First-principles data

crystal & symmetry & system & method & remark & result & experiment \\
\hline
bcc Cs & - & +1.5% biaxial strain in the (111) plane & PBEsol & - & density of states within about 0.2 eV of the Fermi level 1.263 states/eV per atom; mean Fermi velocity 5.399 10⁵ m/s; energy relative to the unstrained cell 0.107 meV/atom; mean in-plane stress, positive in tension 0.044 GPa & - \\
InGaAsSb & R3m & +2.4% biaxial strain in the (0001) plane & PBE+D3(BJ) & - & volume 29.9 Å³ per atom & - \\
rock salt CdTe & Fm-3m & +1% biaxial strain in the (001) plane & r2SCAN & - & volume 28.6 Å³ per atom & unstrained CdTe (F-43m): volume 34.01 Å³/atom (diffraction) \\
CdI2-type SiS2 & P-3m1 & - & PET-MAD-S 1.6 (machine-learned potential) & doubtful: it includes the strain energy of another functional's geometry & energy relative to the Ibam structure 133.1 meV/atom & - \\